Computed values

| Compound | Symmetry | System | Functional | Remark | Result | experimental value |
|---|---|---|---|---|---|---|
| Ga1 Rh1 V2 | P4/mmm, #123 | - | r²SCAN | - | volume 13.5 Å³ per atom | - |
| Au1 In1 Te2 | P1, #1 | - | DD-r2SCANH | - | calculated band gap 1.64 eV | - |
| Al4 Ni3 Rh1 | Im-3m, #229 | - | LDA | - | lowest optical phonon at the zone centre (negative if imaginary) 112.7 cm⁻¹ | - |
| Pb1 Ta2 | Cmcm, #63 | - | r²SCAN | - | energy of formation 0.32 eV per atom | - |
| Ba2 S6 Ti1 Zr1 | Fm-3m, #225 | - | MACE-MPA-0 (machine-learned potential) | - | volume 24.0 Å³ per atom | - |
| Pt1 Zn3 | Pmm2, #25 | - | PBEsol | without LO-TO splitting | top optical phonon 222 cm⁻¹ | - |
| Ba1 In2 Mg2 Na1 | P-3m1, #164 | - | PBEsol | - | energy of formation -0.20 eV per atom | - |
| Ga1 In2 N1 Sb2 | P3m1, #156 | - | PBEsol | - | elastic Debye temperature 212.8 K | - |
| Hf1 Pt1 Si1 | F-43m, #216 | - | HSE06 | - | calculated band gap 1.72 eV | - |
| Ir1 Pt4 | I4/m, #87 | uniaxial strain ε = +2% along [110] | r²SCAN | - | volume 15.1 Å³ per atom | - |
| Cl6 In2 Pb1 | R3, #146 | - | PET-MAD-S 1.6 (machine-learned potential) | - | energy of formation -1.30 eV per atom | - |
| Br3 Cl1 K1 Rb1 Tl2 | Pm, #6 | - | PBEsol | - | transverse speed of sound in a polycrystal 1.260 km/s; elastic Debye temperature 127.8 K | - |
| Cd1 Mg2 O4 Zn1 | P-4m2, #115 | uniaxial strain ε = -0.5% along [001] | r²SCAN | - | lowest optical phonon at the zone centre (negative if imaginary) 79.46 cm⁻¹; mean electronic relative permittivity 3.695; long-wavelength refractive index (mean over directions) 1.922 | - |
| Ag1 Au2 Cu1 | P4/mmm, #123 | - | r2SCAN-L | - | volume 16.4 Å³ per atom | - |
| Ge1 Ni4 Si1 | P4/mmm, #123 | - | MACE-MPA-0 (machine-learned potential) | doubtful: it relaxed to a cell whose proportions differ from the given one's by over 8% | volume 13.1 Å³ per atom | - |
| Cd1 Pb3 S5 Sn1 | R3m, #160 | - | PET-OMat-S (machine-learned potential) | - | energy of formation -0.51 eV per atom | - |
| Ga4 Lu1 Ti2 | I4/mmm, #139 | uniaxial strain ε = +1.2% along [001] | PBEsol | - | density of states within about 0.2 eV of the Fermi level 0.794 states/eV per atom; energy relative to the unstrained cell 1.122 meV/atom; uniaxial stress, positive in tension 1.719 GPa | - |
| Ba1 O3 P1 | Fm-3m, #225 | - | HSE06 | without LO-TO splitting | top optical phonon 655 cm⁻¹ | - |
| zinc-blende MgSe | F-43m | +1.6% biaxial strain in the (001) plane | vdW-DF-C09 | - | volume 26.9 Å³ per atom | - |
| Cd1 Mg1 O2 | R3m, #160 | - | DD-r2SCANH | - | calculated smallest direct gap 2.770 eV | - |
| Hf2 Nb1 Se8 Sn1 | P3m1, #156 | - | HSE06 | - | calculated band gap 0.00 eV | - |
| In4P3Sb | P-43m | - | r²SCAN | - | energy of formation -0.29 eV per atom | - |
| Lu1 Ni2 Sb2 Y1 | P-4m2, #115 | - | r²SCAN | - | highest zone-centre vibration of the computed cell 211.8 cm⁻¹; energy of mixing from YNiSb and LuNiSb in the F-43m structure 3.234 meV/atom | - |
| B1 Na1 O2 | I-42d, #122 | - | r²SCAN | - | volume 8.4 Å³ per atom | B1 Na1 O2 (R-3c): volume = 11.08 Å³/atom (diffraction) |